| formula | space group | case | expt. | theory | remark | result |
|---|---|---|---|---|---|---|
| Ru2NiCu | P4/mmm | (110) surface, 5.4 Å film | - | vdW-DF3-opt2 | - | vacuum work function 5.1 eV |
| trigonal ordered W0.75Mo0.25Mn2 | P3m1, No. 156 | - | - | BEEF-vdW | - | DOS near EF (about ±0.4 eV) 1.297 states/eV per atom |
| cubic Sc6Al2O | Fm-3m, No. 225 | S_O, 1 out of 4 | - | LDA | doubtful: it includes the strain energy of another functional's geometry | substitution energy E_sub 3.6 eV |
| wolframite-type MgWO4 | P2/c, No. 13 | Cu_Mg, 1 out of 4 | MgWO4 (P2/c): optical gap 4.17 eV (at an unstated temperature, by ultraviolet–visible spectroscopy, on a sample made by solid-state reaction) | r²SCAN | - | calculated widest gap in the density of states around EF 1.601 eV; calculated gap between the highest occupied and lowest unoccupied levels 0.520 eV |
| orthorhombic ScAgTiS4 | Imma, No. 74 | Sb_Ti, 1 out of 4 | - | B3LYP | doubtful: a missing or small moment may come from starting with too little spin, or none | total spin magnetic moment of the cell 0.000 μ_B; maximum local spin moment 0.000 μ_B |
| monoclinic Cd2Zn4S5Se | Pm, No. 6 | Hg_Cd (next to 4 S), 1 out of 4 | - | r2SCAN+D4 | - | calculated widest gap in the density of states around EF 1.778 eV; calculated gap between the highest occupied and lowest unoccupied levels 1.778 eV |
| Mg2ScBiO6 | R3 | Hf substituting for Sc, 1 in 7 | - | r²SCAN | - | lattice parameter a 5.307 Å; unit-cell parameter c 14.27 Å; avg. dopant–NN distance (6 neighbors) 2.095 Å; volume change per atom 0.677 % |
| MgScRhPt | F-43m | (110) surface, 4.5 Å film | - | r²SCAN | - | DOS near EF (about ±0.2 eV) 0.321 states/eV per atom |
| rhombohedral Zr2VCo3 | R-3m, No. 166 | - | - | r²SCAN | - | DOS near EF (about ±0.4 eV) 0.899 states/eV per atom; G_Hill 83.21 GPa; polycrystalline Young's modulus (Hill) 217.4 GPa; C11 335.9 GPa; C12 91.83 GPa; C13 124.8 GPa |
| monoclinic Sn6GeSi5 | Pm, No. 6 | Al_Si (site 3 of 5), 1 out of 10 | - | r²SCAN | - | DOS near EF (about ±0.4 eV) 0.160 states/eV per atom |
| orthorhombic CaCuIn2(0 1 0) surface | Cmcm, No. 63 | thickness t = 5.3 Å | - | GGA-PBEsol | - | calculated band gap 0.0 eV |
| rhombohedral KNCO | R3m, No. 160 | - | - | HSE | - | V/N 20 A^3/atom |
| Ni2AgSi | P4/mmm | (110) surface, 5.8 Å film | - | r²SCAN | - | γ_surf 1.4 J m⁻² |
| tetragonal LaVO4(0 0 1) surface | I41/a, No. 88 | thickness t = 5.9 Å | - | LDA | - | ionization energy 7.1 eV |
| triclinic Cu2ZnSiSSe3 | P1, No. 1 | Cu_Se^0 (site 2 of 2), 40-atom supercell, referenced to the pure elements | - | r2SCAN+SOC | doubtful: it includes the strain energy of another functional's geometry | E_form 3.4 eV |
| InGa3Al2P6 | C222 | neutral Ga interstitial, 24-atom cell, from the pure elements | - | r²SCAN | - | E_form 4.1 eV |
| tetragonal MgLaSi2 | I41/amd, No. 141 | Gd_La, 1 out of 8 | - | r²SCAN | - | DOS near EF (about ±0.4 eV) 0.241 states/eV per atom; spin polarization near the Fermi level -0.93 %; total spin magnetic moment of the cell 7.061 μ_B; maximum local spin moment 7.137 μ_B |
| Ba5Nb4O15 | P-3m1 | - | band gap 3.8 eV | HSE | - | calculated widest gap in the density of states around EF 4.261 eV; calculated gap between the highest occupied and lowest unoccupied levels 4.261 eV |
| Te2Se | - | neutral Te vacancy (3-fold site) in a sheet, 48-atom cell, Se-rich | - | PET-OMat-S+D3(BJ) (machine-learned potential) | - | E_form 0.9 eV |
| monoclinic ZrSn3Se8 | P2/m, No. 10 | two-dimensional crystal, 1 monolayer | - | HISS | - | calculated band gap 1.2 eV |
| Nb3VB4 | Pc | - | - | PET-OMat-S (machine-learned potential) | - | aggregate shear-wave velocity VS 5.233 km s⁻¹; elastic Debye temperature θD 773.1 K |
| tetragonal Sr2Pd4Ga3Al | P-4m2, No. 115 | - | - | HSE | - | DOS near EF (about ±0.4 eV) 0.433 states/eV per atom |
| tetragonal RhCo4Ga5(1 1 0) surface | P4/mmm, No. 123 | thickness t = 6.1 Å | - | LDA | doubtful | spin polarization near the Fermi level -1.36 % |
| cubic ordered Zr3In0.5Al0.5 | Pm-3, No. 200 | Al_In^0, periodic cell with 32 atoms | - | HISS | - | DOS near EF (about ±0.4 eV) 0.898 states/eV per atom |
| tetragonal CoPt3Ni4 | P4/mmm, No. 123 | - | - | SevenNet-l3i5 (machine-learned potential) | - | G_Hill 75.22 GPa; polycrystalline Young's modulus (Hill) 202.3 GPa; C11 351.7 GPa; C12 146.8 GPa; C13 192.2 GPa; C33 226.9 GPa |
| cubic ordered Mg0.5Zn0.5Ag(1 1 0) surface | Fm-3m, No. 225 | thickness t = 6.8 Å | - | r²SCAN | - | DOS near EF (about ±0.2 eV) 0.389 states/eV per atom |
| monoclinic NbWPd2Si2 | P21/m, No. 11 | - | - | r²SCAN | - | V/N 15 A^3/atom |
| rhombohedral MgSnIn4S8 | R3m, No. 160 | Hg_In (6-fold site), 1 out of 8 | - | N12 | - | DOS near EF (about ±0.4 eV) 0.153 states/eV per atom |
| trigonal Sr2NH | P-3m1, No. 164 | - | - | GGA-PBEsol | - | C44 15.45 GPa; VRH Poisson's ratio 0.242; longitudinal sound velocity vl (polycrystalline) 4.241 km s⁻¹; aggregate shear-wave velocity VS 2.473 km s⁻¹; elastic Debye temperature θD 306.3 K |
| MgCd3STe3 | P3m1 | - | - | HSE | - | lattice parameter a 4.492 Å; unit-cell parameter c 14.70 Å; calculated density 5.018 g/cm^3; mean distance to the closest neighbouring atom 2.715 Å; closest atom–atom distance 2.544 Å |
| trigonal RuCd2C6N6 | P-31m, No. 162 | - | - | HSE | - | calculated widest gap in the density of states around EF 4.011 eV; calculated gap between the highest occupied and lowest unoccupied levels 4.011 eV |
| Al6Ge5 | R-3c | Pd substituting for Al, 1 in 24 | - | r²SCAN | - | substitution energy E_sub 0.4 eV |